Computed values

We ran r2SCAN+rVV10 on Nb5SiSb2 in I4/mcm and found that its shear modulus G is 95 GPa and its Young's modulus is 243 GPa.

When the (0001) surface of MgAl2Te4 in R-3m is calculated with r2SCAN+rVV10, the surface energy γ is 0.11 J m⁻².

We ran HSE06, on the structure from r2SCAN, of the electrons alone, at long wavelengths on lithium ozonide (LiO3) in Imm2 and found that its birefringence is 0.459 and its real part of the refractive index is 1.689.

When TiOsIrAl in F-43m is calculated with r2SCAN with the gap of HSE06, with independent particles, the Im(ñ) of the film at 365 nm is 2.83 and the index of refraction of the film at 365 nm is 4.78.

We ran HSE on LiAgV2Te3 in P6_3mc and found that its calculated smallest valence-to-conduction band separation at the same k-point is 2.19 eV.

We ran Meep, on r2SCAN on Ta7Rh6B8 in P6/m and found that its dense-line contrast of the mask is 94.6 % and its two-pitch best-focus delta of the mask is 7.0 nm.

We ran r2SCANh on CdGa26P26S in R3m and found that its E_form is -0.54 eV atom⁻¹.

We ran r²SCAN on LuBi3O6 in Pc and found that its shear modulus G is 44 GPa and its Young's modulus is 112 GPa.

When ScHO in P21/c is calculated with r2SCAN+rVV10, the shear modulus G is 58 GPa and the Young's modulus is 149 GPa.

We ran r²SCAN on K3Na2LiAsP17 in P1 and found that its phononic thermal conductivity κ_ph parallel to the crystallographic a axis at 300 K from the BTE at the r2SCAN level is 0.28 W m-1 K-1, its component of the lattice thermal conductivity tensor along b at 300 K (DFT-r2SCAN, BTE) is 0.31 W m-1 K-1, its r2SCAN BTE lattice thermal conductivity along c at 300 K is 0.29 W m-1 K-1, its phonon mean free path at 50% cumulative lattice thermal conductivity at 300 K (BTE, r2SCAN) is 6.5 nm, its isotopically pure average lattice thermal conductivity at 300 K (r2SCAN, BTE) is 0.29 W m-1 K-1 and its four-phonon scattering rate of heat-carrying phonons normalized to their total rate at 300 K (Boltzmann equation, r2SCAN functional) is 31.6 %.

When NiInCr4S8 in F-43m is calculated with Boltzmann equation in r2SCAN, the off-diagonal share of the lattice thermal conductivity at 300 K from r2SCAN Boltzmann transport is 1.86 % and the r2SCAN Boltzmann-equation mean phonon linewidth relative to frequency at 300 K is 0.72 %.

When LiLuPt3Be13 in P3m1 is calculated with r²SCAN, the net magnetic moment μ is 0.00 μ_B/atom.

We ran r²SCAN on SrLu3AlSiO9 in P2_1/c and found that its net magnetic moment μ is 0.00 μ_B/atom.

When Na5C4S2 in P-3m1 is calculated with r²SCAN, the density is 1.82 g/cm³, the formation energy ΔE_cp relative to the most competing phases is 43 meV atom⁻¹, the cohesive energy of the solid is 4.45 eV atom⁻¹ and the DOS at E_F is 0.11 per eV per atom.

When Cs3Au7In10 in P-3m1 is calculated with r²SCAN, the atomic volume is 30.0 A^3/atom.

We ran HSE on Sr3Mg6Sn2Si3 in P63/m and found that its calculated smallest valence-to-conduction band separation at the same k-point is 0.57 eV.

We ran r²SCAN on Zn2ScAlO5(10-10) in P6_3/mmc and found that its ionization energy is 6.03 eV.

We ran r²SCAN on Zr10Rh9CuSn2Bi8 in P-4 and found that its calculated band gap is 0.81 eV.

When Mg3W2Mo3N10 in Cmcm is calculated with r²SCAN (remark: the magnetic order is undecided), the maximum local moment m_max is 0.09 Bohr magnetons, the magnetization is 0.05 T and the magnitude of the spin polarisation P at the Fermi energy is 17 %.

We ran r²SCAN on BiV2SbO8 in C2 and found that its bulk modulus is 19 GPa.

We ran r2SCAN+rVV10 on Si6Sb3As in Pm (temperature: 300) and found that its r2SCAN BTE lattice thermal conductivity along c at 300 K is 3.80 W m-1 K-1.

We ran r²SCAN on LiAg2Sb in Pmmn and found that its formation energy ΔE_cp relative to the most competing phases is 3 meV atom⁻¹, its cohesive energy of the solid is 2.72 eV atom⁻¹ and its DOS at E_F is 0.06 per eV per atom.

We ran r2SCAN+rVV10 on KAl3SnP4(11-20) in R3m and found that its WF is 4.41 eV.

We ran r2SCAN+rVV10 on ordered MgSe0.75S0.25(10-17) in R3m and found that its surface energy γ is 0.69 J m⁻².

When CdIn3AsSe4 in P1 is calculated with HSE, the n-type Fermi surface complexity factor N_v*K* from HSE06 is 0.9, the HSE06 electron effective mass along the lightest direction is 0.13 mₑ, the largest principal electron effective mass (HSE06) is 0.14 mₑ, the smallest HSE06 direct gap between the first and second conduction bands near the band edge is 2.68 eV, the assured N_v*K* for electrons (HSE06) is 0.9 and the assured electron density-of-states effective mass (HSE06) is 0.13 mₑ.

We ran Meep, on r2SCAN with the gap of HSE06 on SrNb2N4 in P2_1/c and found that its wire-grid polarizer extinction ratio at 193 nm is 36.6 dB and its WGP transmission T (λ = 193 nm) is 27 %.

When the (11-20) surface plane of aluminum perrhenate (AlRe3O12) in R3c is calculated with r²SCAN, the ionization energy is 8.58 eV.

We ran r2SCAN+rVV10 with independent particles and HSE06's gap, where absorption reaches 1 per μm on ordered Rb0.75K0.25Te in Pbam (remark: by direct transitions alone, 0.42 eV above the indirect gap) and found that its photon energy at which the absorption coefficient reaches 1 μm⁻¹ is 1.32 eV.

When thallium(I) sulfide (Tl2S) in P-3m1 is calculated with a learned potential, on a structure that the potential relaxed and DFT didn't, the MLIP-relaxed volume (no DFT relaxation) is 29.04 A^3/atom, the MLIP formation energy (MLIP-relaxed structure, no DFT relaxation) is -0.297 eV atom⁻¹ and the MLP-predicted formation energy with respect to competing phases for a structure relaxed by the MLP only, without DFT is 22 meV atom⁻¹. Experimentally, it has a volume of 28.71 Å³/atom (diffraction). Experimentally, Tl2S (R-3) has a formation enthalpy of -97.1 kJ/mol (298 K).

When Mg13Ti5O12N6 in C2/m is calculated with r²SCAN, the net magnetic moment μ is 0.00 μ_B/atom.

When Dy2Al2TeSe5 in Amm2 is calculated with r2SCAN+D4 (remark: without LO-TO splitting), the highest phonon wavenumber at q = 0 (without LO–TO splitting) is 359 cm^-1.

We ran r2SCAN+U on Zr11VO24 in P1 and found that its density is 5.67 g/cm³ and its formation energy ΔE_cp relative to the most competing phases is 20 meV atom⁻¹.